{"formula": "A15 trimolybdenum silicide", "xc": "OFR2", "lattice constant a [Å]": 4.868, "experimental value": "a = 4.889 Å (β-W type)"}
{"formula": "schafarzikite (FeSb₂O₄)", "xc": "BEEF-vdW", "volume [Å³/atom]": 16.5, "experimental value": "volume = 15.60 Å³/atom (diffraction)"}